According to r²SCAN+SOC, Zr3Rh2PdAl3(10-10) (P-62m) (12.3 Å thick layer) has an E_vac − EF of 3.88 eV. According to r²SCAN, a sheet of TiTe2 (R-3m) (2 layers) has an E_vac − EF of 4.95 eV. As measured, TiTe2 (1T-CdI2 type, P-3m1) has a work function of 5.5 eV ((001) face, very-low-energy electron diffraction). According to r²SCAN, the (100) surface of BaMgGaSn2 (I-4m2) (4.7 Å film) has an E_vac − EF of 3.25 eV. At the HSE level, Ni3Si4(010) (C2/m) (3.6 Å thick layer) shows an E_vac − EF of 4.90 eV. At the TASK level, TmAu2(001) (I4/mmm) (4.5 Å thick layer) shows an E_vac − EF of 3.79 eV. At the GGA-PBEsol level, Pd8AuSn2(110) (C2/m) (7.8 Å thick layer) shows an E_vac − EF of 4.65 eV. At the GGA-PBEsol level, Au2Cu8Ge(100) (C2/m) (12.6 Å thick layer) shows an E_vac − EF of 4.96 eV. At the r²SCAN level, the neutral La vacancy (V_La) in a sheet of LaH2Cl (cell size N_atoms = 72) (remark: doubtful: the cell's symmetry or starting geometry may have kept it from a lower structure) shows an E_vac − EF of 5.07 eV. At the HSE level, a (110) film of Rh8Pt (≈11-Å-thick layer, film plane {100} in the underlying cubic frame, outermost Rh exchanged for Ir) shows an E_vac − EF of 5.88 eV. At the HSE level, a (110) film of HfTiMnRh (about 9 Å thick, with Re for the outermost Mn) shows an E_vac − EF of 4.64 eV. According to GGA-PBEsol, TaNi2Al3(110) (P4/mmm) (8.1 Å thick layer) has an E_vac − EF of 4.56 eV. At the r²SCAN level, Ti2RhN(11-20) (R-3m) (7.3 Å thick layer) shows an E_vac − EF of 3.50 eV. According to GGA-PBEsol, a (001) film of VSiO3 (about 10 Å thick (on the ordered crystal's own axes)) (remark: not the ground state) has an E_vac − EF of 4.34 eV. At the r²SCAN level, LaZnAl(100) (Pnma) (11.5 Å thick layer) shows an E_vac − EF of 4.10 eV. At the HSE level, TaNbMoP3(010) (Amm2) (4.9 Å thick layer) (remark: doubtful: the cells may differ in a second way, such as a distortion that only some of them made, so their differences needn't come from the stated change) shows an E_vac − EF of 4.44 eV. At the r²SCAN level, Ba2Sr3Ca4(001) (C2/m) (8.6 Å thick layer) shows an E_vac − EF of 2.58 eV. According to r²SCAN+rVV10, a sheet of Sb3Se4 (R-3m) (2 layers thick) has an E_vac − EF of 4.57 eV. At the HSE level, ZrNi2Cu(100) (I4/mmm) (5.7 Å thick layer) shows an E_vac − EF of 3.87 eV. At the LDA level, Hf2RuAu6(001) (C2/m) (6.2 Å thick layer) shows an E_vac − EF of 4.78 eV. At the HSE level, a (100) film of LaAu3Al3 (around 9 Å in thickness, indices relative to the ordered structure's axes) shows an E_vac − EF of 4.08 eV. According to HSE12s, a sheet of V2Sn3Se10 (C2/m) (2 layers) (remark: doubtful: this k-mesh is coarse for a metal) has an E_vac − EF of 6.28 eV. At the GGA-PBEsol level, a (11-20) film of Ca2LaAg2Ge2 (~11 Å thick, indexed on the ordered crystal's axes, outermost Ag replaced by Cu) shows an E_vac − EF of 3.24 eV. According to HSE03, a (010) film of HfZr3Nb (around 14 Å in thickness, indices relative to the ordered structure's axes) has an E_vac − EF of 3.81 eV. According to HSE, Zr2Co2Sn(100) (P4/mbm) (10.6 Å thick layer) has an E_vac − EF of 3.26 eV. At the HISS level, AgInSn3(001) (C2/m) (11.6 Å thick layer) shows an E_vac − EF of 4.15 eV. At the r²SCAN level, RuH(110) (Fm-3m) (7.0 Å thick layer) shows an E_vac − EF of 4.31 eV. According to HSE, a (100) film of Ca2Ir2In (~10 Å thick, indexed on the ordered crystal's axes, outermost Ca replaced by Sr) has an E_vac − EF of 2.49 eV. According to vdW-DF3-opt2, AgIn2Sn2(110) (I4mm) (11.5 Å thick layer) has an E_vac − EF of 4.16 eV. At the r²SCAN level, FeCr2S4(001) (C2/m) (15.3 Å thick layer) (remark: doubtful: the result may have an error that comes from the set-up or the analysis) shows an E_vac − EF of 5.11 eV. At the GGA-PBEsol level, the (100) surface of SrCd2Ge2 (I4/mmm) (8.9 Å film) shows an E_vac − EF of 3.50 eV. According to LDA, TaPt8(001) (I4/mmm) (5.9 Å thick layer) has an E_vac − EF of 5.54 eV. At the HSE level, RhPt4Al5(110) (P4/m) (4.8 Å thick layer) shows an E_vac − EF of 4.61 eV.